First-principles data

According to DFT (PBE), defect chalcopyrite zinc indium selenide (under biaxial strain of -2% in the (001) plane) (remark: without LO-TO splitting) has a highest optical phonon frequency at Γ of 209 cm^-1.
According to DFT (PBEsol), rhombohedral AsBInN (R3m) (remark: without LO-TO splitting) has a highest optical phonon frequency at Γ of 944 cm^-1.
At the DFT (PBE) level, Pd3Au (Pm-3m) (on the lattice of Ag3Au) (remark: without LO-TO splitting) shows a highest optical phonon frequency at Γ of 139 cm^-1.
According to PET-MAD-S 1.6+D3(BJ) (machine-learned potential), trigonal YIn2N3 (yttrium indium nitride) (P-3m1) (remark: without LO-TO splitting) has a highest optical phonon frequency at Γ of 582 cm^-1.
According to DFT (PBEsol), rhombohedral LN (R3c) (initial space group R3c) (remark: without LO-TO splitting) has a highest optical phonon frequency at Γ of 877 cm^-1. Experimentally, LiNbO3 (R-3) has a highest zone-centre phonon of 738 cm⁻¹ (powder, Raman scattering).
According to DFT (PBE), tetragonal BC2Hf3 (I4/mmm) (remark: without LO-TO splitting) has a highest optical phonon frequency at Γ of 598 cm^-1.
According to SevenNet-0 (machine-learned potential), a two-dimensional crystal of FeBr2 (ferrous bromide) (remark: without LO-TO splitting) has a highest optical phonon frequency at Γ of 231 cm^-1.
At the DFT (PBE) level, orthorhombic CdZnTe2 (cadmium zinc telluride) (Pmc21) (remark: without LO-TO splitting) shows a highest optical phonon frequency at Γ of 169 cm^-1.
At the PET-OMAD-S (machine-learned potential) level, W2MoSi6 (C222) (+3% biaxial strain in the (001) plane, other dimensions held) (remark: without LO-TO splitting) shows a highest optical phonon frequency at Γ of 389 cm^-1.
According to Stillinger-Weber (force field), trigonal HgZnSe2 (mercury zinc selenide) (P3m1) (lattice fixed to that of HgZnS2) (remark: without LO-TO splitting) has a highest optical phonon frequency at Γ of 357 cm^-1.
According to Stillinger-Weber (force field), beta-mercuric sulfide (F-43m) (remark: without LO-TO splitting) has a highest optical phonon frequency at Γ of 349 cm^-1. When HgS (F-43m) is measured, the highest zone-centre phonon is 177 cm⁻¹ (film, optical spectra).
At the DFT (PBEsol) level, Co3GaN (Pm-3m) (remark: without LO-TO splitting) shows a highest optical phonon frequency at Γ of 622 cm^-1.
At the SevenNet-0+D3(BJ) (machine-learned potential) level, InAlSb2 (R3m) (-3% uniaxial strain along [0001], other dimensions held) (remark: without LO-TO splitting) shows a highest optical phonon frequency at Γ of 302 cm^-1.
At the rigid-ion Morse (force field) level, cubic BTO (Pm-3m) (uniaxial [110] strain of -2.4%, laterally clamped) (remark: without LO-TO splitting) shows a highest optical phonon frequency at Γ of 681 cm^-1. When unstrained BaTiO3 (tetragonal perovskite, P4mm) is measured, the highest zone-centre phonon is 520 cm⁻¹ (powder, 300 K, Raman spectroscopy).
At the DFT (PBE) level, InGa3As2Sb2 (Cmm2) (+2% biaxial strain in the (001) plane) (remark: without LO-TO splitting) shows a highest optical phonon frequency at Γ of 215 cm^-1.
According to DFT (PBEsol), α-titanium (under biaxial strain of +2.4% in the (0001) plane) (remark: without LO-TO splitting) has a highest optical phonon frequency at Γ of 218 cm^-1.
According to DFT (PBE), tetragonal As2OSr4 (I4/mmm) (remark: without LO-TO splitting) has a highest optical phonon frequency at Γ of 337 cm^-1.
At the PBE+D3(BJ) level, trigonal Cl3GaI3Sb (P3) (remark: without LO-TO splitting) shows a highest optical phonon frequency at Γ of 263 cm^-1.
At the SevenNet-l3i5 (machine-learned potential) level, orthorhombic O8PbSi2Zr (Pmmm) (remark: without LO-TO splitting) shows a highest optical phonon frequency at Γ of 830 cm^-1.
According to SevenNet-0+D3(BJ) (machine-learned potential), orthorhombic In4O10SiSn (Amm2) (remark: without LO-TO splitting) has a highest optical phonon frequency at Γ of 781 cm^-1.
At the DFT (PBEsol) level, rhombohedral AlAs2B (R3m) (remark: without LO-TO splitting) shows a highest optical phonon frequency at Γ of 631 cm^-1.
According to DFT (PBEsol), hexagonal Co2SSe (P-6m2) (remark: without LO-TO splitting) has a highest optical phonon frequency at Γ of 265 cm^-1.
At the DFT (PBEsol) level, CaZn2P2 (P-3m1) (+0.75% biaxial strain in the (11-20) plane) (remark: without LO-TO splitting) shows a highest optical phonon frequency at Γ of 294 cm^-1.
At the r2SCAN meta-GGA level, orthorhombic Sc3AlN4 (scandium aluminum nitride) (Cmmm) (+2% [001] uniaxial strain) (remark: without LO-TO splitting) shows a highest optical phonon frequency at Γ of 702 cm^-1.
According to PET-OMat-S (machine-learned potential), monoclinic RuCoIr2Si8 (ruthenium cobalt iridium silicide) (P2/m) (remark: without LO-TO splitting) has a highest optical phonon frequency at Γ of 368 cm^-1.
According to PET-MAD-S 1.6 (machine-learned potential), a sheet of As2Se3 (+1.6% uniaxial strain along a shortest lattice vector, other dimensions held) (remark: doubtful: it relaxed to a cell whose proportions differ from the given one's by over 8%; without LO-TO splitting) has a highest optical phonon frequency at Γ of 285 cm^-1.
According to MACE-MPA-0 (machine-learned potential), orthorhombic CoAgSn8 intermetallic (C222) (remark: without LO-TO splitting) has a highest optical phonon frequency at Γ of 179 cm^-1.
At the DFT (PBE) level, MgZn3Se4 (Pmm2) (remark: without LO-TO splitting) shows a highest optical phonon frequency at Γ of 292 cm^-1.
At the DFT (PBEsol) level, tetragonal CdZnS2 (cadmium zinc sulfide) (P-4m2) (remark: without LO-TO splitting) shows a highest optical phonon frequency at Γ of 307 cm^-1.
At the MACE-MPA-0+D3(BJ) (machine-learned potential) level, monoclinic Al3As3Ga2Sb2 (Cm) (remark: without LO-TO splitting) shows a highest optical phonon frequency at Γ of 344 cm^-1.
At the PET-MAD-S 1.6+D3(BJ) (machine-learned potential) level, rhombohedral Ge3PbRu4 (R3) (remark: without LO-TO splitting) shows a highest optical phonon frequency at Γ of 278 cm^-1.
At the MACE-MPA-0 (machine-learned potential) level, cubic TiNiZn2 intermetallic (Fm-3m) (remark: without LO-TO splitting) shows a highest optical phonon frequency at Γ of 247 cm^-1.